Calculated properties

r2SCAN meta-GGA predicts that Li6OTe2 (P-3m1) has a D$_{calc}$ of 3.494 g/cm³, a mean nearest-neighbour distance of 2.140 angstrom, a lattice parameter a of 6.049 angstrom, a c of 4.692 angstrom and an average distance from the Li site to its first coordination shell of 1.920 angstrom.

HSE06 hybrid DFT gives rhombohedral AlBN$_2$ (R3m) (shear strain of +2.25% between the [1$\bar{1}$00] and [0001] directions) a calculated E$_g$ (direct) of 5.173 eV.

HSE06 hybrid DFT gives tetragonal Rb$_2$MgSnSe$_4$ (I$\bar{4}$) a calculated E$_g$ (direct) of 2.807 eV.

r2SCAN meta-GGA gives monoclinic TlAuI$_2$ (C2/m) (+1% [001] uniaxial strain, lateral dimensions fixed) a mean nearest-neighbour distance of 2.736 angstrom, a distance from iodine to the closest atom in its first coordination shell of 2.575 angstrom and a maximum distance from I to its first-shell neighbors of 2.575 angstrom.

r2SCAN meta-GGA gives tetragonal Fe$_5$S$_4$ (I4/m) a mean density of states in a window of roughly ±0.2 eV centred on E$_F$ of 0.561 states/eV per atom, an electron spin polarization in an energy window around E$_F$ of -31.89 % and a highest spin moment of any atom of 3.232 μB.

DFT-LDA predicts that orthorhombic ZrPtGa$_2$ (Cmcm) has a mean density of states in a window of roughly ±0.4 eV centred on E$_F$ of 0.423 states/eV per atom.

SCAN+rVV10 gives monoclinic InGa$_4$AlNP$_5$ (Cm) (remark: doubtful: it includes the strain energy of another functional's geometry) a ΔE$_f$ of -0.43 eV per atom.

HSE06 hybrid DFT predicts that K2ScTlI6 (R3) has a calculated E$_g$ (direct) of 3.438 eV.

DFT (PBEsol) gives triclinic K$_4$NiP$_2$S$_8$ (P$\bar{1}$) a volume of 25.4 Å³/atom.

AM05 gives tetragonal K$_2$SrSiO$_4$ (I$\bar{4}$2m) (remark: doubtful: it includes the strain energy of another functional's geometry) a ΔE$_f$ of -2.29 eV per atom.

r2SCAN meta-GGA gives tetragonal Rh$_2$PtInB (P4/mmm) (remark: doubtful: the average over energy may be far from the value at the Fermi level itself, and can even change the other way) a mean density of states in a window of roughly ±0.2 eV centred on E$_F$ of 0.155 states/eV per atom.

r2SCAN+D3(BJ) predicts that tetragonal P$_3$S$_3$O$_2$ (I4/mmm) (remark: doubtful: differences from other cells or methods may come from unequal k-meshes, smearings or other settings) has a lowest q = 0 optical phonon frequency ν$_{opt}$ (minus sign if imaginary) of -430.4 1/cm.

DFT-LDA predicts that orthorhombic ordered Cd$_{0.2}$Hg$_{0.2}$Zn$_{0.6}$Se (Imm2) has a volume of 24.1 Å³/atom.

PBEsol+SOC gives Mg3Cd (Fm-3m) (on the lattice of Mg3Nd) a mean density of states in a window of roughly ±0.2 eV centred on E$_F$ of 0.425 states/eV per atom.

r2SCAN meta-GGA predicts that Ni5AuSn6 (R-3) (at 12 GPa) (remark: without LO-TO splitting) has a highest-frequency Γ mode without LO–TO splitting of 298 1/cm.

DFT (PBEsol) gives cubic NiCuTe (F$\bar{4}$3m) ((001)-plane biaxial strain: -2%) a mean density of states in a window of roughly ±0.2 eV centred on E$_F$ of 0.497 states/eV per atom, an average Fermi velocity of 5.996 10⁵ m/s, a strain energy of 3.992 meV per atom and a ⟨σ$_∥$⟩ (tension positive) of -1.645 GPa.

vdW-DF gives HfS2 (R-3m) a calculated band gap of 1.25 eV. As measured, HfS2 (1T, CdI2-type, P-3m1) has a band gap of 1.99 eV (300 K, optical absorption).

HSE06+D3 predicts that triclinic AsCl$_2$Br (P1) (2 GPa) has a maximum distance from As to its first-shell neighbors of 2.345 angstrom and a relative change in volume ΔV/V$_0$ of -22.40 %.

HSE06 hybrid DFT gives rhombohedral ordered Cd$_{0.75}$Zn$_{0.25}$Se (R3m) a lowest q = 0 optical phonon frequency ν$_{opt}$ (minus sign if imaginary) of 30.50 1/cm.

DFT-LDA gives orthorhombic ordered Ba$_{0.25}$Sr$_{0.5}$Ca$_{0.25}$O (Cmmm) ((001)-plane biaxial strain: -0.8%) a strain energy of 1.330 meV per atom and a ⟨σ$_∥$⟩ (tension positive) of -1.642 GPa.

GFN1-xTB (tight binding) predicts that rhombohedral ordered Ge$_{0.625}$Si$_{0.375}$ (R3m) (+2.4% [11$\bar{2}$0] uniaxial strain, lateral dimensions fixed) (remark: without LO-TO splitting) has a highest-frequency Γ mode without LO–TO splitting of 319 1/cm.

HSE06 hybrid DFT gives cubic Ba$_2$LuVO$_6$ (Fm$\bar{3}$m) (with the lattice vectors of Ba$_2$ScVO$_6$) a calculated E$_g$ (direct) of 3.082 eV.

r2SCAN meta-GGA gives hexagonal HfNiC (P$\bar{6}$2m) a D$_{calc}$ of 12.41 g/cm³, a mean nearest-neighbour distance of 2.282 angstrom, a lattice parameter a of 5.928 angstrom, a c of 3.287 angstrom and a ⟨d⟩ from the Hf site to its 11 NNs of 2.548 angstrom.

DFT (PBEsol) predicts that tetragonal Rb$_2$CdF$_2$I$_2$ (I4/mmm) (ε$_{biax}$ = -1.5% in the (001) plane, all other strains zero) has a strain energy of 2.754 meV per atom and a ⟨σ$_∥$⟩ (tension positive) of -1.097 GPa.

DFT-LDA predicts that monoclinic CuZnInSe$_3$ (Cm) has a ΔE$_f$ of -0.48 eV per atom.

r2SCAN meta-GGA gives tetragonal ordered HfSi$_{0.5}$Ge$_{0.5}$O$_4$ (I$\bar{4}$m2) a highest zone-center phonon frequency of the computed cell of 987.6 1/cm and an energy relative to the composition-weighted average of HfSiO$_4$ and HfGeO$_4$ in their I41/amd forms of 6.445 meV per atom.

GFN1-xTB (tight binding) predicts that monoclinic ZrMoS$_4$ (Pm) ((001)-plane biaxial strain: +3%) (remark: doubtful: it relaxed to a cell whose proportions differ from the given one's by over 8%) has a lowest q = 0 optical phonon frequency ν$_{opt}$ (minus sign if imaginary) of 95.49 1/cm.

HISS predicts that rhombohedral Ga$_7$NP$_3$As$_3$ (R3m) has a calculated band gap of 0.31 eV.

r2SCAN+D3(BJ) gives rhombohedral Y$_2$SH$_4$ (R$\bar{3}$m) a lowest q = 0 optical phonon frequency ν$_{opt}$ (minus sign if imaginary) of 116.5 1/cm, an average ε$_∞$ of 7.036 and a zero-frequency electronic refractive index (directional average) of 2.652.

r2SCAN-L predicts that tetragonal Mg$_5$PdAl (P4/mmm) (with the lattice vectors of Mg$_5$PdIn) has a calculated band gap of 0.00 eV.

PET-OMAD-S (machine-learned potential) gives monoclinic BaAs (C2/m) a compression modulus of 33 GPa.

DFT-LDA gives tetragonal Mg$_2$NiAg (P4/mmm) a lowest q = 0 optical phonon frequency ν$_{opt}$ (minus sign if imaginary) of 115.7 1/cm.